Computed values

Calculations on YP (Fm3̄m, #225) with SCAN yield a volume of 22.8 A^3/atom. Measurements on YP (Fm-3m) find a volume of 22.57 Å³/atom (diffraction).

With DFT-PBEsol, we obtain for Ba (Fm3̄m, #225) a volume of 58.4 A^3/atom. In experiments on Ba (Im-3m), the volume is 63.44 Å³/atom (300 K, diffraction).

With DFT-PBEsol, we obtain for Sn₂CuAg (P3m1, #156) a volume of 20.2 A^3/atom.

Calculations on LaRu2P2 (I4/mmm) with DFT-PBE yield a volume of 17.9 A^3/atom.